Calculated properties

Formula & Space group & System & Functional & V/N [Å^3/atom] & observed \\
\hline
CaAg2 & Imma & +1.5% biaxial strain in the (010) plane & MACE-MPA-0 (machine-learned potential) & 24.4 & unstrained CaAg2 (Imma): volume = 23.05 Å³/atom (diffraction) \\
Cs2AgBiCl6 double perovskite & - & under biaxial strain of -1.6% in the (001) plane & MACE-MPA-0 (machine-learned potential) & 32.9 & unstrained Cs2AgBiCl6 (Fm-3m): volume = 31.43 Å³/atom (293 K, diffraction) \\
MgCd4ZnS6 & P3m1 & - & r2SCAN meta-GGA & 24.0 & - \\
B2S3 & Cmc21 & - & DFT (PBEsol) & 13.9 & B2S3 (P21/c): volume = 20.04 Å³/atom (diffraction) \\
chalcopyrite MgSiN2 & - & - & PET-OMat-S (machine-learned potential) & 10.8 & - \\
beta-PbO2 & P42/mnm & +0.5% biaxial strain in the (110) plane & DFT (PBEsol) & 14.3 & unstrained PbO2 (P42/mnm): volume = 13.88 Å³/atom (diffraction) \\
Ca4ClF3At4 & I-42m & - & rVV10 & 27.5 & - \\
Pt6Zn2N & P4/mmm & - & SG4 & 14.2 & - \\